First-principles data

Within HISS, ZrRuCuZn [No. 47] is found to have a calculated bandgap energy of 0.00 eV. Within AM05, cubic strontium magnesium molybdate is found to have a calculated bandgap energy of 2.06 eV. When Sr2MgMoO6 (I4/m) is measured, the band gap is 2.7 eV (powder, diffuse reflectance). Within r²SCAN, TiFe4Au [No. 216] (remark: doubtful) is found to have a calculated bandgap energy of 0.00 eV. Within vdW-DF-cx, CrCu2Pd [No. 123] (on the lattice of CrPt2Pd) is found to have a calculated bandgap energy of 0.00 eV. Within optB88-vdW, In2Ga5AlAs8 [P3m1] is found to have a calculated bandgap energy of 0.00 eV. Within r²SCAN, NdRuSi3 [No. 107] is found to have a calculated bandgap energy of 0.00 eV. Ga2Se2Te [I41md] (-1.5% biaxial strain in the (110) plane) was studied in TPSS, where its calculated bandgap energy equals 1.77 eV. Within PBE0, hexagonal zinc selenide is found to have a calculated bandgap energy of 2.99 eV. In experiments on it, the band gap is 2.8 eV (wurtzite). Within HLE17, MgGaAlSeSTe2 [P1] (+0.5% biaxial strain in the (010) plane) is found to have a calculated bandgap energy of 2.18 eV. Within SCAN+rVV10, ordered In0.75Al0.25Sb [No. 25] is found to have a calculated bandgap energy of 0.21 eV. ordered Mg0.5Cd0.5Te [No. 115] (at 0.5 GPa) was studied in HSE06, where its calculated bandgap energy equals 2.35 eV. NiCo3 [No. 47] was studied in r²SCAN, where its calculated bandgap energy equals 0.00 eV. Within r²SCAN50+SOC, K2CuBi [No. 63] is found to have a calculated bandgap energy of 2.96 eV. ordered NaBeSb0.5As0.5 [No. 187] (1 + 1 superlattice) was studied in HSE12s, where its calculated bandgap energy equals 1.29 eV. Within HSE06, Pt3Rh [No. 65] is found to have a calculated bandgap energy of 0.00 eV. Rb2CaCd2Te4 [No. 12] (on the lattice of Cs2CaCd2Te4) was studied in evGW0@PBEsol, where its calculated bandgap energy equals 2.34 eV. Within r²SCANh, KSe (dipotassium diselenide) [No. 71] is found to have a calculated bandgap energy of 1.84 eV. ordered PbGe0.25Sn0.75 [No. 38] (-2.4% biaxial strain in the (010) plane, other dimensions held) was studied in HSE06, where its calculated bandgap energy equals 0.00 eV. As2Se3 (arsenic selenide) [No. 164] (at 2 GPa) was studied in HSE06+D3, where its calculated bandgap energy equals 0.79 eV. As measured, As2Se3 (amorphous) at ambient pressure has an optical gap of 1.76 eV (300 K, liquid quenched). Within HSE06+D3(BJ), Hf3SSe4Te [No. 156] is found to have a calculated bandgap energy of 0.00 eV. HfScAu8Zn2 [No. 2] was studied in PBEsol, where its calculated bandgap energy equals 0.00 eV. Ba4FeCuO6 [C2/m] was studied in sX-LDA (remark: doubtful), where its calculated bandgap energy equals 0.00 eV. Within WC, Fr2RbH3 [I4/mmm] (-3% biaxial strain in the (100) plane, other dimensions held) is found to have a calculated bandgap energy of 1.92 eV. Ba3Sc2WO9 [No. 164] was studied in HISS+SOC, where its calculated bandgap energy equals 4.43 eV.